Simulation summary

Task: estimate the DFT-r2SCAN result for KMoReO6 in F-43m.
Answer: energy of formation -2.02 eV/atom

Q: What does r2SCAN+U give for CsNiF4 in P4/mbm?
A: The energy of formation is -2.34 eV/atom.

Q: What does r2SCAN+rVV10 give for BaNi3Zn5 in Cmcm?
A: The energy of formation is -0.13 eV/atom.

Task: estimate the r2SCANh result for BeCrF4 in C2/c.
Answer: energy of formation -3.17 eV/atom

Experimentally, BaSiF6 (R-3m) has a formation enthalpy of -2952 kJ/mol, or -3.825 eV/atom (standard-value table reproduced from Lange's Handbook).
Q: What does DFT-r2SCAN give for barium hexafluorosilicate in R-3m?
A: The energy of formation is -3.84 eV/atom.

In experiments on CuInSe2 (I-42d), the formation enthalpy is -200 kJ/mol, or -0.52 eV/atom.
Task: estimate the DFT-r2SCAN result for alpha-copper indium diselenide.
Answer: energy of formation -0.56 eV/atom

In the lab, LiAlSiO4 (eucryptite) shows a formation enthalpy of -2123.3 kJ/mol, or -3.1438 eV/atom (298.15 K).
Q: What does r2SCAN+D4 give for LiAlSiO4 in I-4?
A: The energy of formation is -3.02 eV/atom.

Task: estimate the DFT-r2SCAN result for Na5Mn6Sb4As2 in Cm.
Answer: energy of formation -0.49 eV/atom

Q: What does DFT-r2SCAN give for MoTc in Pm-3m?
A: The energy of formation is 0.07 eV/atom.

Task: estimate the HSEsol result for ditellurium chloride in Pnma.
Answer: energy of formation -0.25 eV/atom

Q: What does r2SCAN+rVV10 give for Sc2SnF8 in Immm?
A: The energy of formation is -3.77 eV/atom.

Task: estimate the DFT-PBE result for Ru3Rh5 in Cmmm.
Answer: energy of formation 0.04 eV/atom

Task: estimate the DFT-r2SCAN result for germanium in P-3m1.
Answer: energy of formation 0.08 eV/atom

Task: estimate the r2SCAN+rVV10 result for InSbS3 in Pnma.
Answer: energy of formation -0.56 eV/atom

Task: estimate the r2SCAN+D4 result for HfONH in Pnma.
Answer: energy of formation -2.10 eV/atom

Task: estimate the DFT-r2SCAN result for Cs2LiVS4 in Fddd.
Answer: energy of formation -1.40 eV/atom

Task: estimate the DFT-PBE result for Li2NiBN in P4/nmm.
Answer: energy of formation -0.56 eV/atom

Task: estimate the DFT-r2SCAN result for zinc thioaluminate in I-4.
Answer: energy of formation -1.20 eV/atom

Task: estimate the r2SCAN+rVV10 result for Lu3H2Te3F in P-6m2.
Answer: energy of formation -1.72 eV/atom

Task: estimate the DFT-r2SCAN result for K2Au15Pb2 in R-3m.
Answer: energy of formation -0.14 eV/atom

Q: What does vdW-DF3-opt2 give for GeSb2As2Te4 in P3m1?
A: The energy of formation is -0.04 eV/atom.

Q: What does r2SCAN+U+rVV10 give for orthorhombic yttrium manganite in Pnma?
A: The energy of formation is -3.05 eV/atom.

Task: estimate the r2SCAN+rVV10 result for germanium ditelluride in P42/nmc.
Answer: energy of formation 0.01 eV/atom

Task: estimate the DFT-PBE result for YTiBSe in P63mc.
Answer: energy of formation -0.85 eV/atom

Task: estimate the DFT-r2SCAN result for V3RuOs2Be2 in C2.
Answer: energy of formation -0.35 eV/atom

Task: estimate the DFT-r2SCAN result for Ac2Ni2Sn in Immm.
Answer: energy of formation -0.42 eV/atom

Task: estimate the DFT-PBEsol result for Sc2RhPb in Fm-3m.
Answer: energy of formation -0.55 eV/atom

Task: estimate the r2SCAN+U result for Cs2Co2O5 in R32.
Answer: energy of formation -1.23 eV/atom

Task: estimate the r2SCAN+rVV10 result for alpha-silver orthovanadate.
Answer: energy of formation -1.27 eV/atom

Q: What does DFT-r2SCAN give for ScReZn in R3m?
A: The energy of formation is -0.34 eV/atom.

Q: What does DFT-r2SCAN give for VSiO4 in I41/amd?
A: The energy of formation is -2.58 eV/atom.

Experiment gives MnO(OH) (monoclinic, P21/c) a formation enthalpy of -577 kJ/mol, or -1.5 eV/atom (298 K).
Task: estimate the r2SCAN+U result for manganese oxyhydroxide in C2/c.
Answer: energy of formation -1.63 eV/atom